Formula; Symmetry; Case; Theory; Remark; Atomic volume [Å3/atom]; experiment
GeO₂ (germanium dioxide); P6₃/mmc; -; DFT (PBEsol); doubtful; 21.5; GeO2 (P42/mnm): volume = 9.26 Å³/atom (diffraction)
VSnS3Se; P21/m; -0.75% uniaxial strain along [001]; PBE+D3(BJ); -; 20.3; -
Mn₂FeNbO₆; R3; -; MACE-MPA-0 (machine-learned potential); not the ground state; 11.8; -
AuAg₃Sn₄; P2/m; -; SevenNet-l3i5 (machine-learned potential); -; 23.9; -
Ni₃Sn₂Sb₂; Cm; -1.6% isotropic strain within the (001) plane; PET-OMat-S (machine-learned potential); -; 18.2; -
CaPdCdGa₂; P4/nmm; -; DFT (PBEsol); -; 20.1; -
MgLu2O4; I4/mmm; -; DFT (PBE); -; 11.6; -
InGaZnO4; R3m; +2% biaxial strain in the (0001) plane; PET-OMAD-S (machine-learned potential); -; 11.9; -
Ge2As2Te5; P-3m1; at 3 GPa; DFT-LDA; -; 24.5; -
corundum-type titanium(III) oxide; R-3c; -; DFT (PBEsol); -; 10.2; volume = 10.44 Å³/atom (diffraction)
CdNiSe₂; R3m; -; PET-OMat-S (machine-learned potential); -; 23.8; -
ordered Hf₀.₅Zr₀.₅O₂; Pc; -; DFT (PBEsol); -; 11.1; -
AlBN2; Pmma; -; rev-vdW-DF2; -; 11.7; -
wurtzite MgTe; P63mc; +1.2% biaxial strain in the (0001) plane; DFT (PBEsol); -; 33.8; unstrained MgTe (P63mc): volume = 33.00 Å³/atom (diffraction)
TiO₂ (titanium dioxide); P6₂22; -; DFT (PBEsol); -; 19.7; TiO2 (P42/mnm): volume = 10.41 Å³/atom (diffraction)
ordered Hg₀.₅Zn₀.₅S₀.₅Te₀.₅; R3m; -; PET-OMat-S (machine-learned potential); -; 28.2; -